DFT results

Ba2Sr2SbBiO [Cm], 2 + 2 superlattice / HSE06 / computed bandgap: 1.38 eV
CrFeIr2 [P2/m], 2 + 2 superlattice / TM (remark: doubtful) / magnetic moment: 0.32 Bohr magnetons per atom
tetragonal HfGaSn2 [I4/mmm] / PBEsol / formation energy per atom: -0.17 eV atom⁻¹
tetragonal Cs4Cd4P2BiSb [P4mm], 1/1 SL / PET-OMat-S (machine-learned potential) / average volume per atom: 35.3 Å³ per atom
cubic Sr2Au [Fm-3m] / WC / computed bandgap: 0.00 eV
tetragonal LaRu2AsSi [I4mm] / PBEsol / mean density of states in a window of roughly ±0.4 eV centred on EF: 0.446 states/eV per atom
cubic VRu2Zn [Fm-3m] / PBEsol / reflectivity R(λ = 589 nm): 67.31 % / refractive index at 193 nm: 0.873
CsCl-type rhodium aluminide / HSE06 (remark: doubtful: it includes the strain energy of another functional's geometry) / formation energy per atom: -1.36 eV atom⁻¹; vs lab value: formation enthalpy = -212.7 kJ/mol (powder, direct synthesis calorimetry)